Simulation summary

PBE predicts that monoclinic Sn<sub>2</sub>PbSi<sub>5</sub> (Pm, #6) (+2.4% isotropic strain within the (001) plane) has a DOS near E<sub>F</sub> (about ±0.2 eV) of 0.043 states/eV per atom, a strain energy per atom of 11.65 meV/atom and a mean in-plane stress σ<sub>∥</sub> (positive = tensile) of 2.832 GPa.

PBE+D3(BJ) predicts that hexagonal MoSSe (P6<sub>3</sub>mc, #186) (+1.5% isotropic strain within the (0001) plane) (remark: without LO-TO splitting) has a highest Γ-point phonon frequency of 431 1/cm. Experimentally, MoSSe (P3m1) has a highest zone-centre phonon of 442 cm⁻¹ (film, 1 layer, 10 K, Raman).

GLLB-SC gives rhombohedral Pb<sub>2</sub>HfTiO<sub>6</sub> (R3m, #160) (+0.5% isotropic strain within the (11-20) plane) (remark: doubtful) a hole effective mass (harmonic mean over directions) of 0.719 m₀.

MACE-MPA-0 (machine-learned potential) predicts that rhombohedral Mn<sub>2</sub>Fe<sub>4</sub>CdGe (R-3m, #166) has a bulk elastic modulus of 136 GPa.

r2SCAN predicts that orthorhombic MnFe<sub>2</sub>Co (Pmmm, #47) has a magnetic moment per atom of 2.62 μB/atom.

PBEsol predicts that trigonal TiMoC (P3m1, #156) (+1% [0001] uniaxial strain) has an average volume per atom of 12.4 Å³/atom.

PET-OMAD-S (machine-learned potential) predicts that monoclinic AlTaO<sub>4</sub> (C2/m, #12) (-1.2% isotropic strain within the (001) plane) has an average volume per atom of 11.6 Å³/atom. When unstrained AlTaO4 (C2/m) is measured, the volume is 11.73 Å³/atom (diffraction).

PBE+D4 predicts that wurtzite GaP (P63mc) (-1.5% biaxial strain in the (0001) plane) has a hole effective mass (harmonic mean over directions) of 0.275 m₀, a strain energy per atom of 6.174 meV/atom and a mean in-plane stress σ<sub>∥</sub> (positive = tensile) of -3.219 GPa. Measurements on unstrained GaP (F-43m) find a hole mass of 0.6 m_e (single value).

PBE predicts that tetragonal BaFe<sub>2</sub>P<sub>2</sub> (I4/mmm, #139) (-3% (100) biaxial strain, out-of-plane dimension fixed) has a DOS near E<sub>F</sub> (about ±0.2 eV) of 0.492 states/eV per atom.

PBE gives trigonal Pt<sub>7</sub>GeSi (P3m1, #156) an average volume per atom of 15.7 Å³/atom.

PBEsol gives rhombohedral ordered InP<sub>0.5</sub>As<sub>0.5</sub> (R3m, #160) an a-axis lattice constant of 4.231 Å, a lattice parameter c of 41.48 Å, a density of 5.198 g/cm3 and a nearest-neighbor distance averaged over all atoms of 2.576 Å.

PBEsol gives monoclinic ScGa<sub>2</sub>Al<sub>3</sub>N<sub>6</sub> (Cm, #8) an average volume per atom of 11.4 Å³/atom.

LDA gives CuAu-ordered AgInSe<sub>2</sub> (P-4m2, #115) (remark: without LO-TO splitting) a highest Γ-point phonon frequency of 208 1/cm. In experiments on AgInSe2 (I-42d), the highest zone-centre phonon is 219 cm⁻¹ (single crystal, polarised far-infrared reflectivity at room temperature).

PBEsol predicts that skutterudite CoSb<sub>3</sub> has a density of 7.768 g/cm3, a nearest-neighbor distance averaged over all atoms of 2.503 Å, an a-axis lattice constant of 8.986 Å and a mean bond length between the Co site and its 6 nearest neighbours of 2.503 Å. When it is measured, the density is 7.64 g/cm³ (skutterudite, 298 K, X-ray density) and a = 9.039 Å.

PBEsol predicts that orthorhombic Ta<sub>2</sub>Cr<sub>3</sub>NbC<sub>6</sub> (Pmmm, #47) (+1.5% [010] uniaxial strain) has an average volume per atom of 10.1 Å³/atom.

HSE06@PBE gives ilmenite-type NaBiO<sub>3</sub> (P = 1.5 GPa) a calculated VBM–CBM gap of 2.47 eV. Experimentally, NaBiO3 (R-3) at ambient pressure has a band gap of 2.6 eV.

revPBE gives trigonal HgO (P3<sub>1</sub>21, #152) a calculated VBM–CBM gap of 0.63 eV. As measured, HgO (Pnma) has a band gap of 2.21 eV (300 K).

EAM (force field) predicts that monoclinic NiAl<sub>2</sub> (C2/m, #12) (-0.75% isotropic strain within the (001) plane) has an average volume per atom of 12.9 Å³/atom.

HSE06 gives rhombohedral GeSi<sub>2</sub>N<sub>4</sub> (R3m, #160) a calculated minimum vertical band gap of 3.981 eV.

HSE06@PBE predicts that trigonal ordered ZnSe<sub>0.5</sub>Te<sub>0.5</sub> (P3m1, #156) (+2% isotropic strain within the (0001) plane) has a calculated VBM–CBM gap of 1.34 eV. When unstrained ZnSe0.5Te0.5 (alloy, F-43m) is measured, the band gap is 2.12 eV.

PBEsol gives tetragonal RuIrGeSi (P4mm, #99) (+1% (001) biaxial strain, out-of-plane dimension fixed) (remark: without LO-TO splitting) a highest Γ-point phonon frequency of 381 1/cm.

PBE+U gives cubic Gd<sub>4</sub>CoGa<sub>12</sub> (Im-3m, #229) an average volume per atom of 19.0 Å³/atom.

PBEsol gives orthorhombic Pb<sub>4</sub>FeTaO<sub>8</sub> (Cmmm, #65) an average volume per atom of 14.3 Å³/atom.

SevenNet-0 (machine-learned potential) predicts that tetragonal ordered Hf<sub>0.5</sub>Zr<sub>0.5</sub>O<sub>2</sub> (P-4m2, #115) has an average volume per atom of 11.5 Å³/atom.

SevenNet-l3i5 (machine-learned potential) predicts that cubic KLiCrCl<sub>6</sub> (F-43m, #216) (remark: without LO-TO splitting) has a highest Γ-point phonon frequency of 334 1/cm.

r2SCAN predicts that monoclinic ordered Mg<sub>0.5</sub>Zn<sub>0.5</sub>Se (Cm, #8) (+0.8% isotropic strain within the (100) plane) has a hole effective mass (harmonic mean over directions) of 0.541 m₀, a strain energy per atom of 0.833 meV/atom and a mean in-plane stress σ<sub>∥</sub> (positive = tensile) of 0.725 GPa.

LDA gives cubic V<sub>6</sub>GaSi (Pm-3, #200) a DOS near E<sub>F</sub> (about ±0.2 eV) of 1.624 states/eV per atom.

PBEsol gives cubic perovskite BaRuO3 (Pm-3m) (at 4 GPa) a bulk elastic modulus of 196 GPa.

GW (G₀W₀@PBEsol) gives cubic NaTaO3 (Pm-3m) (at 16 GPa) a calculated minimum vertical band gap of 4.705 eV. When NaTaO3 (orthorhombic perovskite, Pnma) at ambient pressure is measured, the band gap is 4.0 eV.

GLLB-SC gives monoclinic Ga<sub>3</sub>PAs<sub>2</sub> (Cc, #9) (+0.75% isotropic strain within the (010) plane) a hole effective mass (harmonic mean over directions) of 0.181 m₀.

PBE gives orthorhombic SnGeSi<sub>2</sub>O<sub>8</sub> (Pmmm, #47) a hole effective mass (harmonic mean over directions) of 1.438 m₀.

PET-OMat-S (machine-learned potential) predicts that monoclinic Sb<sub>4</sub>GaVO<sub>10</sub> (Cm, #8) (-0.8% isotropic strain within the (001) plane) has a strain energy per atom of 0.652 meV/atom and a mean in-plane stress σ<sub>∥</sub> (positive = tensile) of -0.849 GPa.